Computed values

DD-r2SCANH predicts that CdBe2S2Se [Imm2] has a calculated band gap of 3.20 eV. r2SCAN+SOC predicts that ZnYCa [I4mm, No. 107] has a density of states within about 0.2 eV of the Fermi level of 0.888 states/eV per atom and a mean Fermi velocity of 2.829 10⁵ m/s. GW (G₀W₀@PBE) gives Ba2PCl [R-3m, No. 166] a calculated smallest direct gap of 2.034 eV. r2SCAN+rVV10 predicts that SnSiC3 [R-3m, No. 166] has a volume of 12.0 Å³/atom. GGA-PBEsol predicts that Pd5Sn7 [I4mm] (-1.5% uniaxial strain along [100]) (remark: without LO-TO splitting) has a highest zone-center phonon frequency of 203 cm-1. MEAM (force field) gives B1 aluminium nitride a volume of 8.6 Å³/atom. When AlN (P63mc) is measured, the volume is 10.43 Å³/atom (diffraction). GGA-PBEsol gives TaMoVCrC2 [P4mm] (+2% uniaxial strain along [110]) (remark: without LO-TO splitting) a highest zone-center phonon frequency of 725 cm-1. GGA-PBEsol predicts that YVO4 [I41/amd] has a highest zone-centre vibration of the computed cell of 900.2 cm⁻¹. r²SCAN gives CoLaP [I41md, No. 109] (under biaxial strain of -1.6% in the (001) plane) (remark: without LO-TO splitting) a highest zone-center phonon frequency of 315 cm-1. PET-OMAD-S (machine-learned potential) predicts that Sn2HgSe2Te [P3m1, No. 156] has an elastic constant C44 of 3.35 GPa, a Poisson's ratio (Hill average) of 0.451, a longitudinal speed of sound in a polycrystal of 2.793 km/s, a transverse speed of sound in a polycrystal of 0.834 km/s and an elastic Debye temperature of 95.03 K. r2SCAN+D3(BJ) predicts that LaBr2I [R-3m, No. 166] has a hole mass (harmonic mean over directions) of 1.312 m_e. GGA-PBEsol predicts that Sn2BaO3 [C2/c, No. 15] (shear strain of +1.5% between the [001] and [010] directions) has an energy relative to the unstrained cell of 0.262 meV/atom and a shear stress of 0.286 GPa. GGA-PBEsol predicts that AlCuBaSi2 [I-4m2, No. 119] has a density of states within about 0.2 eV of the Fermi level of 0.230 states/eV per atom, a shear modulus (Hill average) of 36.24 GPa, a Young's modulus (Hill average) of 94.29 GPa, an elastic constant C11 of 138.2 GPa, an elastic constant C12 of 39.23 GPa and an elastic constant C13 of 56.59 GPa. LAK predicts that CrSi [P213] has a density of states within about 0.2 eV of the Fermi level of 0.928 states/eV per atom. r²SCAN gives indium(III) antimonide (InSb) [I4/m, No. 87] (remark: without LO-TO splitting) a highest zone-center phonon frequency of 105 cm-1. In experiments on InSb (zincblende, F-43m), the highest zone-centre phonon is 179.6 cm⁻¹ (300 K, polarized micro-Raman). DD-PBE0 gives chalcopyrite AgAlS2 [I-42d] (+2% uniaxial strain along [001]) a calculated smallest direct gap of 3.373 eV. As measured, unstrained AgAlS2 (chalcopyrite, I-42d) has a band gap of 3.13 eV. HISS gives silver tetraiodocadmate (Ag2CdI4) [I-42m, No. 121] (under biaxial strain of +2.4% in the (100) plane) (remark: without LO-TO splitting) a highest zone-center phonon frequency of 142 cm-1. PET-OMat-S (machine-learned potential) gives Al3Se2S2 [C2/m, No. 12] an elastic Debye temperature of 402.1 K. GGA-PBEsol gives TiNbTaN3 [Amm2, No. 38] (at the lattice parameters of TaNbVN3) a phonon-limited resistivity at 300 K of 23.4 μΩ cm. vdW-DF-C09 predicts that PbZrBa2O6 [Fm-3m, No. 225] (+0.5% axial strain in the [111] direction) has an energy relative to the unstrained cell of 0.219 meV/atom and a uniaxial stress, positive in tension of 0.910 GPa. HISS+SOC predicts that AlGa6AsSb6 [Imm2, No. 44] (+1% axial strain in the [100] direction) has a calculated band gap of 1.15 eV. GGA-PBEsol gives ZrSc2Mg [P4/mmm, No. 123] an elastic constant C13 of 46.76 GPa, an elastic constant C33 of 77.67 GPa, an elastic constant C44 of 52.39 GPa, a Poisson's ratio (Hill average) of 0.274, a longitudinal speed of sound in a polycrystal of 5.198 km/s and a transverse speed of sound in a polycrystal of 2.902 km/s. r²SCAN gives Ga6P2As3Sb [P-4m2, No. 115] (+3% biaxial strain in (001), no Poisson relaxation) an energy relative to the unstrained cell of 20.09 meV/atom and a mean in-plane stress, positive in tension of 4.397 GPa. r2SCAN+D3(BJ) predicts that SnHf2S2Se4 [C2] has a mean distance from the Hf site to its 6 nearest neighbours of 2.635 Å.